Calculated properties

Formula  Space group  System  Method  Remark  Result  experimental value
La2InSi  Fm-3m  -  SevenNet-0 (machine-learned potential)  -  cell volume per atom 28.6 Å³/atom  -
Ga7NP3Bi3  R3m  -  r²SCAN  -  cell volume per atom 23.6 Å³/atom  -
CuGe4S2Se3  R3m  -  r²SCAN  doubtful: it relaxed to a cell whose proportions differ from the given one's by over 8%  lowest Γ-point phonon frequency excluding acoustic modes (imaginary reported as negative) 21.84 cm^-1  -
K5AgO2S  P4/mmm  -  r²SCAN  -  calculated VBM–CBM gap 1.96 eV  -
tetragonal yttrium oxyfluoride  P4/nmm  +1.5% shear strain between [110] and [001]  CAM-B3LYP  -  calculated VBM–CBM gap 9.65 eV  unstrained YOF (R-3m): band gap 7.2 eV (powder)
Li2SiSSe2  Imm2  -  LC-ωPBE  -  lowest Γ-point phonon frequency excluding acoustic modes (imaginary reported as negative) 59.59 cm^-1  -
PbSn2ZnTe4  C2/m  -  r²SCAN+SOC  doubtful: it includes the strain energy of another functional's geometry  ΔH_f -0.25 eV/atom  -
Cu2HgSiSe4  I-42m  -4.5% biaxial strain in the (001) plane, other dimensions held  r²SCAN  without LO-TO splitting  highest phonon wavenumber at q = 0 (without LO–TO splitting) 459 cm^-1  -
MgScB4  Pmmm  1 + 1 superlattice  PET-MAD-S 1.6 (machine-learned potential)  -  incompressibility 143 GPa  -
CsLiTa2O6  Pmm2  -  GGA-PBEsol  doubtful  incompressibility 117 GPa  -
RbKNaTiOF5  Imm2  -  HSE  without LO-TO splitting  highest phonon wavenumber at q = 0 (without LO–TO splitting) 909 cm^-1  -
Mg2Cd2Hg2TeS5  C2  -1.5% uniaxial strain along [010]  GGA-PBEsol  -  calculated VBM–CBM gap 0.72 eV  -
Cu10InSn  C2/m  -1.6% biaxial strain in the (010) plane  HSE12s  -  calculated VBM–CBM gap 0.00 eV  -
ScRhAu2  P4/mmm  +1.5% uniaxial strain along [110]  AM05  -  electronic DOS in a window of about ±0.2 eV centered on the Fermi energy 0.147 states/eV per atom; strain energy per atom 1.548 meV per atom; uniaxial stress (tension positive) 2.093 GPa  -
HfIrPtAu  Pmmm  -  optB88-vdW  -  ΔH_f -0.74 eV/atom  -
Y4CuZn  P4/mmm  -  GGA-PBEsol  -  cell volume per atom 24.6 Å³/atom  -